Compound, Symmetry, System, experimental value, Theory, Remark, Result
tetragonal strontium hafnium oxide, -, -2.4% (001) biaxial strain, "SrHfO3 (Pnma): band gap = 6.1 eV (film, spectroscopic ellipsometry)", LDA, -, calculated lowest direct band-gap energy E_dir 4.090 eV
Hf₃Nb₂O₁₀, I4/mmm, -2.4% (001) biaxial strain, -, r²SCAN, "doubtful: the average over energy may be far from the value at the Fermi level itself, and can even change the other way", density of states within about 0.4 eV of the Fermi energy 0.537 states/eV per atom
ordered CsBa₁.₅Sr₁.₅, R3m, -, -, SevenNet-0 (machine-learned potential), -, volume per atom 64.0 A^3/atom
GeSn₂C₂, Imm2, -, -, rev-vdW-DF2, -, volume per atom 17.6 A^3/atom
Pt4VSi3, Pm, -, -, WC, doubtful: it relaxed to a cell whose proportions differ from the given one's by over 8%, density of states within about 0.2 eV of the Fermi energy 0.542 states/eV per atom; spin polarisation near the Fermi level 31.26 %; maximum site-projected spin moment 1.648 μ_B
GaAlAsSb, R3m, +2% uniaxial strain along [0001], -, PET-OMat-S (machine-learned potential), -, strain energy Es 3.317 meV/atom; stress along the uniaxial loading direction (positive for tension) 1.955 GPa
tungsten(VI) sulfide (WS₃), P4̄2₁m, -, -, HSE06, -, calculated Eg 1.33 eV
Ga₂BP₃, Imm2, -, -, PET-MAD-S 1.6 (machine-learned potential), without LO-TO splitting, ω_max(Γ) 673 cm⁻¹
RbWN₂F, P4/mmm, -, -, PBE, -, enthalpy of formation -0.70 eV/atom
Cu₂Cd₅, P6₃/mmc, [0001] axis strained uniaxially by +0.75%, -, SevenNet-l3i5 (machine-learned potential), -, volume per atom 19.0 A^3/atom
Ni₂P₃O₁₀, P2₁/m, -, -, PBE+U, -, a 4.688 Å; unit-cell edge length b 8.409 Å; cell parameter along the c axis 9.011 Å; lattice angle β of the conventional cell 98.20 deg
Ca₂PbSnF₈, P4mm, -, -, PBE+D3(BJ), -, enthalpy of formation -3.02 eV/atom